First-principles data

| Formula | Symmetry | System | Theory | Remark | Result | expt. |
|---|---|---|---|---|---|---|
| AlSb | - | - | hybrid DFT (HSE06) | - | computed VBM–CBM gap 1.75 eV | band gap 1.62 eV (cubic, 298 K) |
| hexagonal EuAu5 | P6/mmm | - | DFT (PBEsol) | - | spin polarisation near the Fermi level 73.22 %; highest spin magnetic moment among all atomic sites 6.556 μB | ordered moment 7 μB (single crystal, for Eu, 2 K, saturation magnetisation) |
| rhombohedral LaScAl2O6 | R32 | - | WC | - | ΔE_f -3.28 eV/atom | - |
| monoclinic ordered Ge0.25Si0.75O2 | C2 | biaxial ε_∥ = -1%, (001) plane | DFT (PBE) | - | longest Ge bond length in the first coordination shell 1.755 Å; strain perpendicular to the (001) plane -0.032 % | - |
| trigonal Mo2Rh3 | P-3m1 | under 20 GPa | WC | - | density of states within about 0.2 eV of the Fermi energy 1.216 states/eV per atom | - |
| tetragonal LaPbAlNbO6 | I-4m2 | - | r2SCAN+rVV10 | - | computed VBM–CBM gap 0.00 eV | - |
| rhombohedral Hf3O | R-3c | - | DFT (PBE) | - | ρ 13.15 g/cm³; ⟨d_NN⟩ 2.256 Å; lattice parameter along the a axis 5.597 Å; ⟨d_NN⟩ (Hf site, 2-fold coordination) 2.256 Å | - |
| rhombohedral TiTa3NbC5 | R3m | -3% axial strain in the [0001] direction | PET-OMat-S (machine-learned potential) | - | strain energy 12.02 meV per atom; uniaxial tensile stress (negative in compression) -11.60 GPa | - |
| tetragonal Ca2PbSnO6 | I4/m | under 6 GPa | DFT (PBE) | - | atomic volume 13.1 Å^3/atom | - |
| HfO2 | - | sheet | HSE06@PBE | - | computed VBM–CBM gap 6.70 eV | - |
| PtTe2 | P-3m1 | - | DFT (LDA) | - | ab-plane ρ × λ 13.98 10⁻¹⁶ Ω m²; ρ_0λ along c 16.73 10⁻¹⁶ Ω m² | - |
| hexagonal NiHI | P6_3/mmc | - | DFT (PBE) | doubtful | density of states within about 0.2 eV of the Fermi energy 0.476 states/eV per atom | - |
| Pd4GeSi3 | Pm | -1% uniaxial strain along [100] | DFT (PBEsol) | - | density of states within about 0.2 eV of the Fermi energy 0.260 states/eV per atom | - |
| monoclinic CsCrP2Se7 | C2 | - | MACE-MPA-0 (machine-learned potential) | without LO-TO splitting | highest optical phonon frequency at Γ 397 cm⁻¹ | - |
| tetragonal Sr2TiN2I2 | I4/mmm | under 10 GPa | DFT (r2SCAN) | - | computed VBM–CBM gap 0.51 eV | - |
| tetragonal ordered InP0.25As0.75 | I-42m | - | PET-OMat-S (machine-learned potential) | - | G_H 27.56 GPa; Young's modulus (Voigt–Reuss–Hill average) 69.91 GPa; stiffness matrix element C11 74.60 GPa; stiffness matrix element C12 38.12 GPa; stiffness matrix element C13 38.14 GPa; stiffness matrix element C33 74.56 GPa | - |
| hexagonal AlBN2 | P-6m2 | - | hybrid DFT (HSE06) | - | computed VBM–CBM gap 3.50 eV | - |
| monoclinic VPtS4 | P2/m | - | WC | - | density of states within about 0.2 eV of the Fermi energy 0.431 states/eV per atom; spin polarisation near the Fermi level 72.99 %; highest spin magnetic moment among all atomic sites 1.155 μB | - |
| HfTiS2Se2 | - | two-dimensional crystal, uniaxial strain of +1.5% parallel to the shortest primitive vector | DFT (r2SCAN) | - | strain energy 1.863 meV per atom; uniaxial membrane stress (negative in compression) 1.136 N/m | - |
| tetragonal AgLaW2Se8 | I-4 | - | DFT (PBEsol) | - | ρ 6.677 g/cm³; ⟨d_NN⟩ 2.429 Å; lattice parameter along the a axis 6.280 Å; unit cell dimension c 15.72 Å; ⟨d_NN⟩ (Ag site, 8-fold coordination) 2.979 Å | - |
| Ruddlesden-Popper Sr2SnO4 | I4/mmm | - | HSE06@PBE | - | computed VBM–CBM gap 4.52 eV | Sr2SnO4 (Cmce): optical gap 4.6 eV (roughly, at an unstated temperature, by optical absorption) |
| HfZr3O8 | Cm | - | MACE-MPA-0+D3(BJ) (machine-learned potential) | - | atomic volume 15.0 Å^3/atom | - |
| cubic Co2P | Fm-3m | fixed Ir2P cell | DFT (LDA) | - | compression modulus 64 GPa | - |
| InAl5N6 | P3m1 | - | DFT (LDA) | - | direction-averaged hole mass m_h (harmonic mean) 0.782 m_e | - |